DFT results

compound & symmetry & case & method & remark & result & experimental value \\
\hline
HgZn3Se4 & Pmn21 & - & HSEsol & - & computed band gap 1.61 eV & - \\
orthorhombic intermetallic Ca3Ag3Zn2 & Cmcm & - & DFT-r2SCAN & - & net magnetic moment 0.00 μB per atom & - \\
Ru2VGe & Fm-3m & - & r2SCAN+rVV10 & - & volume 13.3 Å³ per atom & - \\
rhombohedral C3In2N6 & R-3c & - & derived from HSE06, and from the study of doping limits (r2SCAN, against HSE06's band edges) & - & span between the two doping limits 2.36 eV & - \\
(01-12) L11 CuNi surface & - & - & RPBE & on (01−12), next to Cu and Ni & barrier to splitting adsorbed O2 in RPBE 0.17 eV; energy of O2's fragments side by side in RPBE -2.02 eV; transition-state energy for splitting O2 in RPBE -0.803 eV & - \\
LuAlO3 & Pnma & - & G0W0@r2SCAN (with r2SCAN's spin-orbit coupling added) & - & computed least direct gap by G0W0 with spin-orbit coupling 8.66 eV; computed excess of the least direct gap over the band gap by G0W0 with spin-orbit coupling 0.00 eV & - \\
trigonal BaGe4O9 & P321 & start: r²SCAN & G0W0@r2SCAN & - & least direct gap by G0W0 from r2SCAN 6.17 eV; excess of the least direct gap over the band gap by G0W0 from r2SCAN 0.01 eV & - \\
monoclinic C30OTa6Ti30 & P2/m & spin-restricted & DFT-r2SCAN & - & density 6.49 g/cm³; cohesive energy 7.26 eV/atom; states at Fermi level 0.341 per eV per atom & - \\
tetragonal magnesium indium gallium sulfide MgInGaS4 & I-4 & - & r2SCAN+rVV10 & - & net magnetic moment 0.00 μB per atom & - \\
defect chalcopyrite CdGa2Se4 & I-4 & - & DD-r2SCANH with spin-orbit coupling & - & computed band gap 2.67 eV & band gap = 2.43 eV \\
(10-11) trigonal intermetallic Mn6Co5Ga surface & P3m1 & - & DFT-r2SCAN & - & surface energy 2.23 J/m² & - \\
monoclinic Ag2HgSSnTe3 & Cm & - & HSE06+D3 & - & volume 29.6 Å³ per atom & - \\